First-principles data

Q: What does DD-PBE0 give for rhombohedral Al3InZn2O8 (R-3m)?
A: The calculated widest gap near the Fermi level is 5.703 eV and the calculated gap between filled and empty levels is 5.703 eV.

Task: estimate the HSE06 result for an As-on-Si substitution (site 1 of 2) in tetragonal PdSi3P4 (I-42m) (substituted fraction x = 1/12).
Answer: calculated widest gap near the Fermi level 0.621 eV and calculated gap between filled and empty levels 0.000 eV

Q: What does BEEF-vdW give for tetragonal Al2Ga2AsSb3 (P-4m2)?
A: The calculated widest gap near the Fermi level is 0.341 eV and the calculated gap between filled and empty levels is 0.341 eV.

Task: estimate the HSE06 result for an In-on-Hg substitution (next to 2 Se and 2 Te) in monoclinic Hg4Cd2Se3Te3 (Cm) (substituted fraction x = 1/12).
Answer: calculated widest gap near the Fermi level 0.229 eV and calculated gap between filled and empty levels 0.000 eV

Q: What does DD-RSH-CAM give for a K-on-Na substitution (site 3 of 3) in monoclinic NpNa5O6 (C2/m) (substituted fraction x = 1/15)?
A: The calculated widest gap near the Fermi level is 5.638 eV and the calculated gap between filled and empty levels is 5.638 eV.

Task: estimate the HSE06+SOC result for a Bi-on-Te substitution (site 1 of 3) in monoclinic Sr6SeTe5 (C2/m) (substituted fraction x = 1/15) (remark: doubtful).
Answer: calculated widest gap near the Fermi level 0.801 eV, net spin moment of the cell 0.390 μB, largest spin moment on one atom 0.125 μB and largest orbital moment on one atom, in size 0.077 μB

Q: What does N12 give for a Hg-on-Li substitution in monoclinic lithium yttrium tungstate (P2/c) (substituted fraction x = 1/4)?
A: The calculated widest gap near the Fermi level is 2.714 eV and the calculated gap between filled and empty levels is 0.000 eV.

Task: estimate the r²SCAN result for monoclinic Cr2ScRbO8 (C2/m).
Answer: calculated widest gap near the Fermi level 2.716 eV and calculated gap between filled and empty levels 2.716 eV

Q: What does r²SCAN give for tetragonal AlGa2ScN4 (P-4m2)?
A: The calculated widest gap near the Fermi level is 2.681 eV and the calculated gap between filled and empty levels is 2.681 eV.

Q: What does rVV10 give for Lu substituting for Te (3-fold site) in β-As2Te3 (R-3m) (1 in 21)?
A: The calculated widest gap near the Fermi level is 0.278 eV and the calculated gap between filled and empty levels is 0.000 eV.
In experiments on undoped As2Te3 (amorphous), the optical gap is 0.83 eV (298 K, from (αħω)^1/2 extrapolation).

Q: What does DSH give for a Te-on-Ca substitution (site 2 of 2) in monoclinic calcium orthovanadate (C2/m) (substituted fraction x = 1/12)?
A: The calculated widest gap near the Fermi level is 3.191 eV, the calculated gap between filled and empty levels is 3.191 eV and the net spin moment of the cell is 2 μB.
In the lab, undoped Ca3V2O8 (R3c) shows an optical gap of 3.5 eV (fundamental absorption boundary, optical absorption).

Q: What does HSE06 give for a neutral S-on-Se antisite (site 3 of 3) in Zn2SSe (Pm) (24-atom cell)?
A: The calculated widest gap near the Fermi level is 2.785 eV and the calculated gap between filled and empty levels is 2.785 eV.

Task: estimate the r²SCAN result for Rh substituting for Mg in MgGeP2 (I-42d) (25% Rh).
Answer: calculated widest gap near the Fermi level 0.408 eV and calculated gap between filled and empty levels 0.000 eV
As measured, undoped MgGeP2 (sphalerite, F-43m) has a band gap of 2.0 eV.

Q: What does HSE06 give for tetragonal RuLaMgBaO6 (I-4) (remark: not the ground state)?
A: The calculated widest gap near the Fermi level is 2.270 eV, the calculated gap between filled and empty levels is 2.270 eV and the largest spin moment on one atom is 1.827 μB.

Task: estimate the SCAN+rVV10 result for a Sb-on-Sn substitution (site 4 of 4) in triclinic Sn4GeS4Se6 (P1) (substituted fraction x = 1/8).
Answer: calculated widest gap near the Fermi level 0.307 eV and calculated gap between filled and empty levels 0.000 eV

Task: estimate the DD-PBE0 result for a Ta-on-Mo substitution in trigonal Mo2NaRb3O8 (P-3m1) (substituted fraction x = 1/6).
Answer: calculated widest gap near the Fermi level 4.950 eV, calculated gap between filled and empty levels 2.514 eV, net spin moment of the cell 1 μB and largest spin moment on one atom 0.364 μB
Measurements on undoped Mo2NaRb3O8 (P-3m1) find an optical gap of 4.84 eV (UV-vis-NIR diffuse reflectance edge).

Q: What does HSE06 give for monoclinic aluminum niobate (P2/c)?
A: The calculated widest gap near the Fermi level is 4.752 eV and the calculated gap between filled and empty levels is 4.752 eV.

Q: What does HSE06 give for monoclinic Ga2In2PAs3 (Pm)?
A: The calculated widest gap near the Fermi level is 0.854 eV and the calculated gap between filled and empty levels is 0.854 eV.

Q: What does HISS give for a neutral missing Mg atom (site 3 of 3) in monoclinic ZnMg3O4 (C2/m) (32-atom host supercell)?
A: The calculated widest gap near the Fermi level is 3.553 eV, the calculated gap between filled and empty levels is 0.874 eV, the net spin moment of the cell is 2 μB and the largest spin moment on one atom is 0.647 μB.

Q: What does r²SCAN+D3(BJ) give for a Br-on-S substitution in monoclinic Al2Ag2STe3 (C2) (substituted fraction x = 1/4)?
A: The calculated widest gap near the Fermi level is 1.540 eV and the calculated gap between filled and empty levels is 0.000 eV.

Q: What does r²SCAN give for a Ga-on-Bi substitution in rhombohedral TaBiBa2O6 (R-3) (substituted fraction x = 1/4)?
A: The calculated widest gap near the Fermi level is 2.509 eV and the calculated gap between filled and empty levels is 2.509 eV.
When TaBiBa2O6 (R-3) is measured, the band gap is 3.2 eV (film, 40 nm, optical absorption).

Q: What does HSE06 give for a neutral missing Cd atom in monoclinic Cd2Rb2OSe2 (C2/m) (28-atom host supercell) (remark: doubtful: the moment doesn't fit the electron count, so bands are partly filled on this k-mesh)?
A: The calculated widest gap near the Fermi level is 1.358 eV, the calculated gap between filled and empty levels is 0.000 eV, the net spin moment of the cell is 1 μB and the largest spin moment on one atom is 0.852 μB.

Q: What does HSEsol+SOC give for an In-on-Ga substitution (site 1 of 3) in monoclinic Ga3As2Sb (P2_1) (substituted fraction x = 1/12)?
A: The calculated widest gap near the Fermi level is 0.663 eV and the calculated gap between filled and empty levels is 0.663 eV.

Task: estimate the TASK result for a neutral missing Ga atom (site 5 of 6) in triclinic AlGa6InSb8 (P1) (32-atom host supercell).
Answer: calculated widest gap near the Fermi level 0.670 eV and calculated gap between filled and empty levels 0.000 eV

Task: estimate the LDA result for rhombohedral Al5Ga2Sb7 (R3m).
Answer: calculated widest gap near the Fermi level 0.562 eV and calculated gap between filled and empty levels 0.562 eV

Q: What does r²SCAN+D4 give for a Cu-on-Be substitution in orthorhombic Zn2BeS3 (Imm2) (substituted fraction x = 1/5)?
A: The calculated widest gap near the Fermi level is 2.918 eV and the calculated gap between filled and empty levels is 0.000 eV.

Task: estimate the HSE06 result for an Y-on-Hf substitution in cubic HfMnF6 (Fm-3m) (substituted fraction x = 1/4) (remark: doubtful: the run may have ended in a false, metastable or unconverged electronic or spin state).
Answer: calculated widest gap near the Fermi level 4.743 eV

Q: What does DD-RSH-CAM give for the neutral S self-interstitial in triclinic CdSb6S8I4 (P-1) (38-atom host supercell) (remark: doubtful: this method may have relaxed the cell to another structure than the given one)?
A: The calculated widest gap near the Fermi level is 1.901 eV and the calculated gap between filled and empty levels is 1.901 eV.

Q: What does r²SCAN give for a neutral missing S atom (6-fold site) in rhombohedral AgY3Ca3S8 (R-3m) (30-atom host supercell)?
A: The calculated widest gap near the Fermi level is 0.598 eV and the calculated gap between filled and empty levels is 0.598 eV.

Task: estimate the HSE06 result for Hg substituting for Sb in La2CuSbS5 (Ima2) (1 in 4).
Answer: calculated widest gap near the Fermi level 1.540 eV and calculated gap between filled and empty levels 0.000 eV
In experiments on undoped La2CuSbS5 (Ima2), the band gap is 2.06 eV.

Q: What does M08-HX give for a neutral missing Pd atom (4-fold site) in monoclinic AgPdO2 (P2/m) (24-atom host supercell)?
A: The calculated widest gap near the Fermi level is 2.006 eV and the calculated gap between filled and empty levels is 0.000 eV.

Q: What does GW (G0W0 from r²SCAN) give for a neutral Ca-on-Ba antisite (site 1 of 2) in Ba3CaRu2O9 (P63/mmc) (30-atom cell) (remark: not the ground state; doubtful: a missing or small moment may come from starting with too little spin, or none)?
A: The calculated widest gap near the Fermi level is 1.673 eV and the calculated gap between filled and empty levels is 1.673 eV.